First-principles data

Calculations on Mg5Se6Zn (Cmmm) with DFT-PBE yield a theoretical energy gap of 0.62 eV.

With DFT-PBE, we obtain for C2SiZr (P-4m2) a theoretical energy gap of 0.00 eV.

Calculations on Mo5N8W3 (P-6m2) (-2.25% (0001) biaxial strain, out-of-plane dimension fixed) with DFT (r2SCAN) yield a theoretical energy gap of 0.00 eV.

Calculations on Hf3N2Zr (Amm2) ([001] axis strained uniaxially by +1.2%) with DFT-PBEsol yield a theoretical energy gap of 0.00 eV.

Calculations on hafnium zirconate (P-4m2) with vdW-DF-cx yield a theoretical energy gap of 4.20 eV.

Experimentally, WSe2 (P63/mmc) has a band gap of 1.32 eV (layered bulk crystal, scanning tunnelling spectroscopy). With GW (G₀W₀@PBE), we obtain for 2H-tungsten(IV) selenide (P63/mmc) (remark: doubtful) a theoretical energy gap of 1.47 eV.

With WC, we obtain for antiperovskite Cr3GaN (Pm-3m) a theoretical energy gap of 0.00 eV.

Calculations on AsK2SbSn2 (P3m1) ([1-100] axis strained uniaxially by +2%) with GW (G₀W₀@PBE) (remark: doubtful: the step to a band edge, which was taken from another method's bands, may not hold here) yield a theoretical energy gap of 0.21 eV.

Calculations on cubic K2SnBr6 (Fm-3m) with DFT-PBE yield a theoretical energy gap of 1.13 eV.

Calculations on CrS2Se2W (P3m1) (-1% isotropic strain within the (0001) plane) with hybrid DFT (HSE06) yield a theoretical energy gap of 0.70 eV.

With LAK, we obtain for Ga3AsSb2 (I-4m2) (-3% biaxial strain in the (001) plane) a theoretical energy gap of 0.30 eV.

With PBE0@PBE, we obtain for Cd2MgSeTe2 (P3m1) (+2% (0001) biaxial strain, out-of-plane dimension fixed) a theoretical energy gap of 1.81 eV.